With hybrid DFT (HSE06), we obtain for hexagonal NiSi (P63/mmc, #194) a density of states within about 0.2 eV of the Fermi energy of 0.310 states/eV per atom and a mean Fermi speed of 9.461 10⁵ m/s. With HSE03, we obtain for tetragonal Fe2B (under 16 GPa pressure) a density of states within about 0.2 eV of the Fermi energy of 0.259 states/eV per atom, a degree of spin polarisation around EF of -15.45 % and a largest local magnetic moment (spin contribution) of 2.733 μB. Measurements on Fe2B (tetragonal CuAl2-type, I4/mcm) at ambient pressure find an ordered moment of 1.9 μB (for Fe). With hybrid DFT (HSE06), we obtain for orthorhombic Ni2Zn3Y (Cmmm, #65) a density of states within about 0.2 eV of the Fermi energy of 0.453 states/eV per atom, a Hill shear modulus of 45.44 GPa, a Young's modulus E in the Hill approximation of 119.2 GPa, a Voigt-Reuss-Hill Poisson ratio ν_VRH of 0.311, a polycrystalline longitudinal sound velocity of 4.798 km/s and a transverse sound velocity vt of the polycrystalline aggregate of 2.513 km/s. With DFT (LDA), we obtain for rhombohedral Ga3Sr (R-3m, #166) a density of states within about 0.2 eV of the Fermi energy of 0.340 states/eV per atom and a mean Fermi speed of 7.707 10⁵ m/s. Calculations on NbAgCo3Ni (R3m) (+0.75% biaxial strain in the (0001) plane) with vdW-DF-cx yield a density of states within about 0.2 eV of the Fermi energy of 1.098 states/eV per atom, a degree of spin polarisation around EF of -47.14 % and a largest local magnetic moment (spin contribution) of 1.003 μB. Calculations on orthorhombic Y2Si3 (Fdd2, #43) with DFT (PBEsol) yield a density of states within about 0.2 eV of the Fermi energy of 0.396 states/eV per atom, a Hill shear modulus of 50.98 GPa, a Young's modulus E in the Hill approximation of 130.4 GPa, a Voigt-Reuss-Hill Poisson ratio ν_VRH of 0.279, a polycrystalline longitudinal sound velocity of 5.998 km/s and a transverse sound velocity vt of the polycrystalline aggregate of 3.323 km/s. Calculations on Hf2CuNi3Al2 (P-4m2) with r2SCAN+rVV10 yield a density of states within about 0.2 eV of the Fermi energy of 0.582 states/eV per atom. With DFT (r2SCAN), we obtain for tetragonal Pd2VLi (P4/mmm, #123) a density of states within about 0.2 eV of the Fermi energy of 0.792 states/eV per atom, a mean Fermi speed of 3.776 10⁵ m/s, a Drude ħω_p (rms average over x, y and z) of 5.323 eV, a Drude ħω_p (ab-plane component) of 5.373 eV, an intraband plasma frequency ωp (E ∥ c) of 5.221 eV and an orientation-averaged ρλ product of 7.774 10⁻¹⁶ Ω m².